DFT results

When a neutral C interstitial in TiAl2 [Cmmm] (36-atom cell) is calculated with DFT (LDA), the density of states N(E) averaged over approximately E_F ± 0.4 eV is 0.466 states/eV per atom. When GaAlPAs [Pmm2] is calculated with DFT (LDA), the calculated largest energy gap near the Fermi level is 1.210 eV and the calculated energy gap between occupied and unoccupied states is 1.210 eV. When a (100) slab of In₂Al₂S₅O [C2] (13.6 Å thick layer) is calculated with DFT-PBEsol, the surface energy σ is 0.54 J m-2. We ran r2SCAN+D3(BJ) on a 2D form of rhombohedral Sb₂Se₃ (number of layers: 2) and found that its cleavage energy E_cl is 0.33 J m-2. When a (112̄0) slab of TaNbC₂ [P6̄m2] (7.4 Å thick layer) is calculated with DFT-PBE, the surface energy σ is 2.29 J m-2. When Au4Al5Ga3 [P-43m] is calculated with DFT-PBEsol, the heat of formation is -0.38 eV atom⁻¹. We ran DFT-PBEsol on Ta2BP [R-3m] and found that its atomic volume is 13.9 A^3/atom. When nitrogen on the oxygen site (N_{O}) (site 3 of 5) in Zn₂VAsO₇ [Cm] (1/21 substitution) is calculated with DFT-PBE, the calculated largest energy gap near the Fermi level is 1.392 eV and the calculated energy gap between occupied and unoccupied states is 0.616 eV. We ran rev-vdW-DF2 on HfSeS [Cm] and found that its ΔH_mix relative to HfSe₂ (P3̄m1) and HfS₂ (P3̄m1) is 3.434 meV/atom. We ran PET-OMAD-S (machine-learned potential) on TiNb2TaAl8 [Cm] and found that its heat of formation is -0.35 eV atom⁻¹. We ran DFT-PBE on SnSiC2 [P-4m2] and found that its a is 3.327 Å, its lattice parameter c is 4.762 Å, its ρ is 5.382 g/cm³, its mean nearest-neighbour distance is 1.996 Å and its average distance from C to its 4 nearest neighbors is 2.051 Å. We ran DFT-PBEsol on a neutral Hg vacancy in HgZn3S4 [P-4m2] (under +1.2% of biaxial strain in the (001) plane (on the ordered crystal's own axes), 32-atom cell, from the pure elements) and found that its defect formation energy is 2.62 eV. When a (112̄0) slab of NiCuSb₂ [P3̄m1] (8.1 Å thick layer) is calculated with DFT (LDA), the electron work function is 4.78 eV. Experimentally, Ba0.5Sr0.5TiO3 (alloy, Pm-3m) has an optical gap of 3.96 eV (film). When BaSrTi2O6 [P4mm] is calculated with DFT-HSE06, the calculated largest energy gap near the Fermi level is 3.300 eV and the calculated energy gap between occupied and unoccupied states is 3.300 eV. We ran DFT-r2SCAN on a slab cut parallel to the (110) plane of BeSnP₂ (slab thickness of about 10 Å, indexed in the ordered cell, P atoms nearest the surface replaced with Sb) and found that its electron affinity (EA) is 4.17 eV. When a (112̄0) slab of beta-MoB₂ [R3̄m] (4.5 Å thick layer) is calculated with DFT-PBEsol, the surface energy σ is 3.34 J m-2. When RhCuAl4 [I422] is calculated with DFT-PBEsol, the a is 5.977 Å and the lattice parameter c is 4.997 Å. We ran DFT-PBE on a neutral P-on-I antisite in Mg2CdPI2Cl [P4/mmm] (28-atom cell) and found that its mean radial displacement of the defect's first coordination shell (positive outward) is -0.304 Å and its largest host-atom relaxation distance is 0.315 Å. When YHfZrTi [Cm] is calculated with AM05, the atomic volume is 22.6 A^3/atom. When HfTiSi₄ [F222] is calculated with PET-OMat-S (machine-learned potential), the atomic volume is 15.3 A^3/atom. When Pb substituting for In in ScInAlN3 [P3m1] (1 in 4) is calculated with DFT-PBE (remark: doubtful: it includes the strain energy of another functional's geometry), the ΔE_sub is 2.63 eV. Experiment gives Ge2N2O (Cmc21) a = 9.312, b = 5.755, c = 5.105 Å (diffraction, on the paper's own axes). We ran DFT-PBE on Ge2N2O [Cmc21] and found that its ρ is 4.400 g/cm³, its mean nearest-neighbour distance is 1.806 Å, its a is 9.435 Å, its lattice constant b is 5.842 Å, its lattice parameter c is 5.183 Å and its average distance from Ge to its 4 nearest neighbors is 1.833 Å. When a (112̄0) slab of YAlO₃ [R3̄c] (10.5 Å thick layer) is calculated with DFT-r2SCAN, the ionisation energy is 6.82 eV. When a (001) slab of Cu₂NiSn [Cmcm] (4.3 Å thick layer) is calculated with DFT-PBE, the electron work function is 4.47 eV. When Mg substituting for Al (site 5 of 5) in InAl5N6 [Cm] (1 in 15) is calculated with PET-OMat-S (machine-learned potential), the ΔE_sub is 2.16 eV. We ran DFT (LDA) on the (110) surface of α-MoSi2 [I4/mmm] (9.0 Å film) (remark: doubtful: it includes the strain energy of another functional's geometry) and found that its surface energy σ is 2.50 J m-2. We ran SevenNet-0 (machine-learned potential) on tin on the aluminum site (Sn_{Al}) in InGaAlAs₃ [Pmm2] (1/4 substitution) and found that its ΔE_sub is 1.04 eV. When KSnO₃ [P4mm] is calculated with DFT-PBE (remark: doubtful), the density of states N(E) averaged over approximately E_F ± 0.4 eV is 0.757 states/eV per atom. We ran SevenNet-l3i5 (machine-learned potential) on a neutral lead monovacancy (V_{Pb}) in rock salt PbSe (selenium-rich, 32 atoms/cell) and found that its defect formation energy is 0.43 eV. We ran PET-OMat-S (machine-learned potential) on Hf₃Zr₃N₄ [Cm] and found that its bulk elastic modulus is 177 GPa. When Ni substituting for Fe in FeCu4Al5 [P4/mmm] (1 in 4) is calculated with DFT-PBEsol, the a is 2.888 Å, the lattice parameter c is 15.09 Å, the average of the 8 shortest interatomic distances from the doping site is 2.461 Å and the lattice volume change on a per-atom basis is 0.192 %. We ran MACE-MPA-0 (machine-learned potential) on a (110) slab of SnSi₃ [C2/m] (d_slab = 3.9 Å, hydrogen termination) and found that its surface formation energy with respect to the bulk and H₂ molecules is 0.115 J m-2.